Simulation summary

compound	symmetry	case	lab value	method	remark	result
CaWO4	I41/a	+3% uniaxial strain along [001]	-	revTPSS	-	calculated direct gap E_g,dir 4.171 eV
zinc-blende CdS	F-43m	+3% uniaxial strain along [110], other dimensions held	unstrained CdS (sphalerite, F-43m): band gap = 2.42 eV (298 K); unstrained CdS (wurtzite, P63mc): hole mass = 0.8 m_e	HSE06 hybrid DFT	-	calculated direct gap E_g,dir 1.973 eV; reciprocal of the direction-averaged inverse hole effective mass 0.390 mₑ; strain-induced change in total energy 6.300 meV atom⁻¹; stress along the uniaxial loading direction (positive for tension) 2.612 GPa
Rb2Sn2O3 (rubidium tin oxide)	#166	sheared by +2.4% between the [1-100] and [0001] axes	-	PBE0@PBE	-	calculated direct gap E_g,dir 2.320 eV
SrCF	#12	-	-	HSE06 hybrid DFT	-	calculated direct gap E_g,dir 5.206 eV
WInO4 (tungsten indium oxide)	#164	-	-	r²SCANh	-	calculated direct gap E_g,dir 5.163 eV
ordered Mg0.5Zn0.375Cd0.125Se	#5	-	-	r²SCAN-L	-	calculated direct gap E_g,dir 2.179 eV
ordered K0.5Li0.5NbS3	#146	-	-	DFT-LDA	-	calculated direct gap E_g,dir 1.138 eV
B2S3	#152	-	-	PBE0@PBE	-	calculated direct gap E_g,dir 3.842 eV
SrAuO2 (strontium gold oxide)	#12	uniaxially strained by -1% along [010]	-	r²SCAN0	-	calculated direct gap E_g,dir 4.046 eV
BeCd2Te2Se	#8	in the unit cell of BeZn2Te2Se	-	HSE06 hybrid DFT	-	calculated direct gap E_g,dir 1.773 eV
BiS2	C2/m	+1.6% uniaxial strain along [001]	-	HSE06+D3(BJ)	-	calculated direct gap E_g,dir 1.998 eV
GaB3N3As	#156	-	-	HSE06 hybrid DFT	doubtful	calculated direct gap E_g,dir 0.494 eV
AgIrS2 (silver iridium sulfide)	#164	in the unit cell of NaIrS2	-	evGW0@PBEsol	-	calculated direct gap E_g,dir 0.968 eV
In2P2SnO8	#147	-	-	HSE06 hybrid DFT	-	calculated direct gap E_g,dir 3.849 eV
BaSrSc4O8	P-31m	-	-	DSH	-	calculated direct gap E_g,dir 6.891 eV
Ba3Sb2P	#189	-	-	HSE06 hybrid DFT	-	calculated direct gap E_g,dir 1.294 eV
LiO2I	#63	-	-	HSE06+D3(BJ)	-	calculated direct gap E_g,dir 3.198 eV
AgAuBr4 (silver gold bromide)	#12	-	-	LDA (VWN)	-	calculated direct gap E_g,dir 0.684 eV
chalcopyrite AgAlS2	-	-2% (100) biaxial strain	AgAlS2 (I-42d): band gap = 3.19 eV (the energy of the direct band-edge exciton, at 300 K, by thermoreflectance spectroscopy, on a single crystal)	B1WC	-	calculated direct gap E_g,dir 3.081 eV
SnZrS2Se2	#12	-	-	HSE06+D3(BJ)	-	calculated direct gap E_g,dir 1.137 eV
C14H18Br2At2N2	#2	uniaxially strained by -0.75% along [100]	-	HSE06 hybrid DFT	-	calculated direct gap E_g,dir 3.555 eV
BaMg2Si2O7	C2/c	+4.5% biaxial strain in the (001) plane	-	HSE06 hybrid DFT	doubtful	calculated direct gap E_g,dir 6.106 eV; strain-induced change in total energy 4.244 meV atom⁻¹; average in-plane stress (tensile positive) 1.342 GPa
PbZrO3	Pbam	+2% biaxial strain in the (001) plane	-	GW (G₀W₀@r²SCAN)	-	calculated direct gap E_g,dir 3.753 eV
YTaO4 (yttrium tantalum oxide)	#115	at 2.5 GPa	YTaO4 (C2/c) at ambient pressure: optical gap = 5.0 eV (single crystal, absorption edge from Tauc plots of polarized transmittance)	DFT (PBEsol)	-	calculated direct gap E_g,dir 2.801 eV
ZnTe (zinc telluride)	#181	at 4 GPa	ZnTe (F-43m) at ambient pressure: band gap = 2.26 eV	TPSSh	-	calculated direct gap E_g,dir 1.476 eV
PbO2 (lead oxide)	#141	-	-	HSE06 hybrid DFT	-	calculated direct gap E_g,dir 1.564 eV
C8H7NO2	#4	at 0.5 GPa	-	HSE06+D3(BJ)	-	calculated direct gap E_g,dir 3.595 eV
LiTlO	P63mc	-	-	HSE06+D3	-	calculated direct gap E_g,dir 2.067 eV; E − E(Pmmn) 110.1 meV atom⁻¹
YBiO2Se	Cmcm	-1.2% biaxial strain in the (100) plane	-	M06-SX	-	calculated direct gap E_g,dir 3.191 eV
ordered In0.6Al0.4Sb0.6As0.4	#8	+2% (001) biaxial strain, out-of-plane dimension fixed	-	HSE06 hybrid DFT	-	calculated direct gap E_g,dir 0.603 eV; strain-induced change in total energy 9.578 meV atom⁻¹; average in-plane stress (tensile positive) 2.342 GPa
AlGa2N3 (aluminum gallium nitride)	#36	uniaxially strained by -1.5% along [001]	AlGa2N3 (alloy, P63mc): band gap = 4.09 eV (film, photoluminescence peak)	GLLB-SC	-	calculated direct gap E_g,dir 4.297 eV
C10F8N2	P21/c	-	-	rVV10	-	calculated direct gap E_g,dir 2.953 eV